r²SCAN+rVV10+SOC gives C10H8N2 (space group P21/c) an atomic volume of 10 Å³/atom. Experiment gives it a volume of 10.67 Å³/atom (100 K, diffraction).

DFT (PBEsol) gives orthorhombic HfLi2Cs2S4 (space group C222, orthorhombic) a me* of 0.89 mₑ.

MACE-MPA-0 (machine-learned potential) gives tetragonal InCo2MnN (space group P4/mmm, tetragonal) (+0.8% uniaxial strain along [001]) an atomic volume of 12 Å³/atom.

r²SCAN+rVV10 predicts that trigonal RuCrMo2N4 (space group P-3m1, trigonal) (P-3m1 order with 9% unlike pairs) has a ΔEf of -0.2 eV/atom.

B3PW91 predicts that GaAl4As5 (space group I-4m2) (+1% uniaxial strain along [110]) has a calculated minimum direct band gap of 2.482 eV.

HISS+SOC gives La4PdAg3 (space group Pmm2) (+1.5% biaxial strain in the (001) plane) a D(E) averaged from about 0.2 eV below to about 0.2 eV above EF of 0.712 states/eV per atom, a strain-induced change in total energy of 2.024 meV atom⁻¹ and a mean in-plane stress (negative in compression) of 0.737 GPa.

mBJ gives triclinic C16H12N8Se2 (space group P-1, triclinic) a calculated electronic band gap of 2.5 eV.

DFT (PBEsol) predicts that triclinic Sn2AuCuCa (space group P1, triclinic) has a ΔEf of -0.4 eV/atom.

WC gives tetragonal PtRhFe (space group I4mm, tetragonal) (remark: not the ground state) a D(E) averaged from about 0.2 eV below to about 0.2 eV above EF of 1.325 states/eV per atom, a Fermi-surface average of vF of 3.408 10⁵ m/s, a spin polarization around the Fermi energy of 26.58 % and a largest on-site spin moment of 2.552 μ_B.

PET-OMat-S (machine-learned potential) predicts that tetragonal Cr4Ta5 (space group I4/mmm, tetragonal) has an atomic volume of 15 Å³/atom.

MACE-MPA-0 (machine-learned potential) gives orthorhombic RhMnZr2 (space group Immm, orthorhombic) a GH of 49.40 GPa, a Young's modulus (Voigt–Reuss–Hill average) of 131.2 GPa, a frequency of the highest optical mode at Γ in the computed cell of 213.2 cm^-1, an energy relative to the P4/mmm ordering with 33% unlike pairs of 32.33 meV atom⁻¹, a Poisson's ratio from the Hill-averaged bulk and shear moduli of 0.328 and a speed of sound (longitudinal, polycrystalline) of 4.853 km s⁻¹.

TM predicts that trigonal Bi2MnPb3O9 (space group P-3m1, trigonal) has an atomic volume of 14 Å³/atom.

r2SCAN meta-GGA predicts that Ba2SrV2O8 (space group R-3m) has a me* of 2.06 mₑ.

r2SCAN meta-GGA gives Cd4HgS4Te (space group Cm) an a of 14.13 Å, a lattice parameter b of 4.274 Å, a lattice parameter c of 10.43 Å, a theoretical density of 5.510 g cm⁻³, a mean nearest-neighbor separation of 2.581 Å and a lattice parameter β (conventional cell) of 119.9 deg.

DD-PBE0 gives rhombohedral MgB2GeO6 (space group R-3, rhombohedral) (at 4 GPa) a calculated electronic band gap of 8.1 eV.

r2SCAN meta-GGA predicts that L12 Pd3V (+3% uniaxial strain along [001]) has an atomic volume of 15 Å³/atom. In the lab, unstrained Pd3V (I4/mmm) shows a volume of 14.34 Å³/atom (diffraction).

PET-MAD-S 1.6 (machine-learned potential) predicts that CsCd4N2As (space group P4/mmm) (remark: without LO-TO splitting) has a highest-frequency Γ mode without LO–TO splitting of 341 cm^-1.

r2SCAN meta-GGA predicts that tetragonal Hf3Ba4O10 (space group I4/mmm, tetragonal) (-2% uniaxial strain along [001]) has a calculated minimum direct band gap of 4.214 eV.

rVV10 predicts that trigonal ordered Zr0.2Ti0.8Se2 (space group P-3m1, trigonal) (at 4 GPa) has a D(E) averaged from about 0.4 eV below to about 0.4 eV above EF of 0.381 states/eV per atom.

DFT (PBEsol) gives orthorhombic ordered Cs0.5Rb0.5Li2As (space group Pmm2, orthorhombic) an atomic volume of 25 Å³/atom.

r2SCAN meta-GGA predicts that Cd2OTe (space group I-42d) (+0.75% biaxial strain in the (100) plane) has a strain-induced change in total energy of 0.324 meV atom⁻¹ and a mean in-plane stress (negative in compression) of 0.317 GPa.

HSE06 hybrid DFT gives trigonal Ga2Fe2O5 (space group P-3m1, trigonal) (spins alternating (11-20) planes) a D(E) averaged from about 0.4 eV below to about 0.4 eV above EF of 0.151 states/eV per atom and a largest on-site spin moment of 3.620 μ_B.

PET-OMat-S (machine-learned potential) gives tetragonal Pd9Co2Mg (space group I4/mmm, tetragonal) (remark: without LO-TO splitting) a highest-frequency Γ mode without LO–TO splitting of 266 cm^-1.

PET-OMat-S (machine-learned potential) gives monoclinic Sr2N2S (space group C2/c, monoclinic) an atomic volume of 21 Å³/atom.